Calculated properties

formula & space group & system & functional & remark & result & experiment \\
\hline
B2 AlPd & Pm$\bar{3}$m & +1% uniaxial strain along [111] & rev-vdW-DF2 & - & electronic DOS in a window of about ±0.2 eV centered on the Fermi energy 0.317 states/eV per atom; mean Fermi velocity ⟨v$_F$⟩ 10.48 10⁵ m/s; strain-induced change in total energy 0.914 meV atom⁻¹; axial stress under uniaxial loading (tensile positive) 2.096 GPa & - \\
Nb$_2$Br$_7$Cl & Cm & - & rVV10 & - & calculated minimum direct band gap 0.812 eV & - \\
NbMo3Se6Te2 & P3m1 & +1.6% biaxial strain in the (0001) plane, other dimensions held & r²SCAN+D3(BJ) & - & average distance from each atom to its closest neighbor 2.592 Å; shortest bond length from Mo to its first coordination sphere 2.547 Å; maximum first-shell bond length around molybdenum 2.716 Å & - \\
PbSiN2 & I-42d & - & HSE06 & doubtful: two programs disagree under PBEsol & formation energy from the elements -0.33 eV per atom & - \\
Ag5Au2 & I4/mmm & - & MACE-MPA-0 (machine-learned potential) & - & average volume per atom 18.0 Å^3/atom & - \\
SnZrMg$_2$O$_6$ & R3 & - & PBEsol & doubtful & hole effective mass m$_h$* harmonically averaged over directions 2.839 m_0 & - \\
GaCd$_3$Sr$_4$ & Pmm2 & - & rVV10 & - & electronic DOS in a window of about ±0.2 eV centered on the Fermi energy 0.931 states/eV per atom & - \\
Cs2La2TeSe3 & P3m1 & - & HSE06 & - & effective mass of electrons 0.54 m_0 & - \\
UFe2Si2 & I4/mmm & - & SevenNet-l3i5 (machine-learned potential) & without LO-TO splitting & maximum zone-center phonon frequency (no LO-TO splitting) 397 cm⁻¹ & - \\
CoPd2Zn & P4mm & +0.75% biaxial strain in the (001) plane & PBEsol & - & M$_{orb}$ for the most magnetic atomic species 0.088 μB; strain-induced change in total energy 0.497 meV atom⁻¹; average in-plane normal stress (+ tensile, − compressive) 0.747 GPa & - \\
V$_2$Mo$_3$ & P4/mmm & - & BEEF-vdW & - & electronic DOS in a window of about ±0.2 eV centered on the Fermi energy 0.657 states/eV per atom & - \\
Sn$_6$AgPt & R$\bar{3}$ & - & PBEsol & - & formation energy from the elements -0.12 eV per atom & - \\
Ag$_4$Pd$_4$Mg & I4/mmm & -1.5% biaxial strain in the (110) plane & r²SCAN & - & electronic DOS in a window of about ±0.2 eV centered on the Fermi energy 0.318 states/eV per atom; strain-induced change in total energy 2.832 meV atom⁻¹; average in-plane normal stress (+ tensile, − compressive) -2.042 GPa & - \\
C$_6$H$_{22}$Br$_4$N$_2$Sn & P$\bar{1}$ & at 1 GPa & vdW-DF-cx & - & calculated minimum direct band gap 4.131 eV & - \\
Ag$_3$Nb & P4/nmm & -1.5% uniaxial strain along [001] & vdW-DF-cx & - & electronic DOS in a window of about ±0.2 eV centered on the Fermi energy 0.454 states/eV per atom & - \\
AlScHf & P6$_3$/mmc & - & MACE-MPA-0 (machine-learned potential) & - & modulus of rigidity (Hill average) 53.49 GPa; Young's modulus (Voigt–Reuss–Hill average) 132.6 GPa; c$_{11}$ 146.3 GPa; c$_{12}$ 71.12 GPa; c$_{13}$ 35.04 GPa; c$_{33}$ 186.8 GPa & - \\
Zn$_3$Hg$_2$Cd$_3$S$_8$ & P3m1 & - & PET-MAD-S 1.6+D3(BJ) (machine-learned potential) & without LO-TO splitting & maximum zone-center phonon frequency (no LO-TO splitting) 340 cm⁻¹ & - \\
Ti$_2$Zr$_2$S$_7$Se & Cm & - & r²SCAN & - & Ti-site bond length averaged over the 6 nearest neighbours 2.463 Å & - \\
Al$_3$In$_2$NP$_4$ & R3m & - & GW (G₀W₀@HSE06) & - & calculated minimum direct band gap 0.730 eV & - \\
beta-acetonitrile (C2H3N) & Cmc21 & at 6 GPa & DD-PBE0 & - & calculated bandgap 8.86 eV & - \\
YbNaCs$_2$Cl$_6$ & Fm$\bar{3}$m & +2.4% biaxial strain in the (001) plane, other dimensions held & TASK & - & effective mass of electrons 1.77 m_0 & - \\
Ir$_2$SrO$_6$ & P$\bar{3}$1m & +1.5% uniaxial strain along [0001] & r²SCAN & - & strain averaged over the two transverse directions -0.262 % & - \\
PdV$_3$N & Pm$\bar{3}$m & - & WC & - & electronic DOS in a window of about ±0.2 eV centered on the Fermi energy 0.960 states/eV per atom & - \\
Al$_5$TaTi$_6$ & Cmmm & - & optPBE-vdW & - & formation energy from the elements -0.32 eV per atom & - \\
AlHgCuSe$_3$ & Cm & - & HSE06 & - & average volume per atom 24.2 Å^3/atom & - \\
Ni$_3$FeMn$_2$ & P4/mmm & - & mBEEF & doubtful: it includes the strain energy of another functional's geometry & formation energy from the elements 0.00 eV per atom & - \\
Sc$_2$Te$_3$ & Fddd & at 0.5 GPa & HSE06 & - & average volume per atom 29.7 Å^3/atom & Sc2Te3 (Fddd) at ambient pressure: volume 29.41 Å³/atom (298 K, diffraction) \\
CdAg$_2$SiS$_2$Se$_2$ & C2 & -1.6% uniaxial strain along [010] & PBEsol & - & calculated bandgap 0.64 eV & - \\
LiPt$_3$Sr$_2$Sb$_4$ & P$\bar{4}$m2 & - & r²SCAN & - & cell parameter a 4.648 Å; c 10.92 Å; calculated density 8.826 g/cm3; average distance from each atom to its closest neighbor 2.849 Å & - \\
Cu$_2$GeO$_3$ & Cm & - & PBEsol & - & average volume per atom 11.3 Å^3/atom & - \\
CePd2Zn3 & P6/mmm & - & PBEsol+SOC & - & net spin moment 0.14 μ_B/atom & - \\
C$_2$H$_6$N$_4$Se$_2$ & P2$_1$/c & at 3 GPa & HSE06+D3 & doubtful: two programs disagree under rVV10 & cell parameter a 6.275 Å; b-axis lattice constant 4.364 Å; c 11.53 Å & - \\